Calculations on BaAg2SiS4 (I-42m) with r²SCAN yield a density of 4.58 g/cm³ and a cohesive energy of 4.09 eV/atom. With r²SCAN, we obtain for the strontium gadolinium aluminum oxide SrGd2Al2O7 (I4/mmm) a shear modulus of 114.5 GPa and a Young's modulus of 286 GPa. In experiments on it, the shear modulus is 108.9 GPa (polycrystal, sound velocity) and the Young's modulus is 257.9 GPa (polycrystal, 95.5% dense, sound velocity). Calculations on the iron aluminum fluoride FeAl2F9 (P-3m1) with r2SCAN+U yield a density of 3.10 g/cm³ and an energy above competing phases of 25 meV/atom. Calculations on CoOF (Cm) with r2SCAN+U+rVV10 yield a theoretical band gap of 1.85 eV. With r2SCAN+U, we obtain for the potassium manganese iodide KMnI3 (Pnma) a magnetic moment of 0.00 μB per atom. With r2SCAN+rVV10, we obtain for KPtTe (Pmma) a volume of 30.9 Å³ per atom. With r²SCAN, we obtain for the thorium nickel phosphide Th3Ni3P4 (I-43d) a formation energy of -1.21 eV per atom. Calculations on CsSn2I5 (I4/mcm) with r2SCAN+rVV10 yield a theoretical band gap of 1.66 eV. Calculations on Zr2Rh (I4/mcm) (element: H) with r²SCAN yield a mean binding energy of the H that fills it of 0.74 eV. Calculations on the cesium silver nickel fluoride CsAgNiF6 (F222) with r2SCAN+U yield a density of 4.53 g/cm³. Calculations on Lu2AuIn (Fm-3m) with r²SCAN yield a shear modulus of 34 GPa and a Young's modulus of 90 GPa. With GGA-PBE, we obtain for NiPtAl (C2/m) a formation energy of -0.73 eV per atom.